In experiments on FeSi (P213), the shear modulus is 116.5 GPa (ultrasonic interferometry with synchrotron X-rays), the Young's modulus is 310 GPa, the C11 is 346.3 GPa (single crystal, 6.5 K, ultrasonic pulse-echo), the C12 is 112.9 GPa (single crystal, 292.8 K, ultrasonic pulse-echo) and the C44 is 125.2 GPa (single crystal, 300 K). With DFT (PBEsol), we obtain for epsilon-FeSi [P2_13] a VRH shear modulus G of 146.5 GPa, a Young's modulus (Voigt–Reuss–Hill average) of 364.8 GPa, a c11 of 411.3 GPa, a c12 of 151.8 GPa, a c44 of 158.9 GPa and a Poisson's ratio (Voigt–Reuss–Hill average) of 0.245.
Calculations on zincblende FeN [F-43m] with PET-OMat-S (machine-learned potential) yield a VRH shear modulus G of 56.63 GPa, a Young's modulus (Voigt–Reuss–Hill average) of 158.1 GPa, a c11 of 299.7 GPa, a c12 of 231.3 GPa, a c44 of 79.37 GPa and a Poisson's ratio (Voigt–Reuss–Hill average) of 0.396.